DFT results

1. BiS2 [C2/m], +1.6% uniaxial strain along [100], other dimensions held: SCAN (remark: doubtful) hole mass (harmonic mean over directions) 0.323 m_e
2. TiZrBa2O6 [P4mm, No. 99]: r²SCAN (remark: doubtful) energy of formation -3.5 eV per atom
3. Ge3SiC2 [P3m1, No. 156], at 0.5 GPa: r²SCAN calculated band gap 0.0 eV
4. wurtzite InN [P63mc]: GGA-PBE volume 16 Å³ per atom [measured: volume = 15.39 Å³/atom (diffraction)]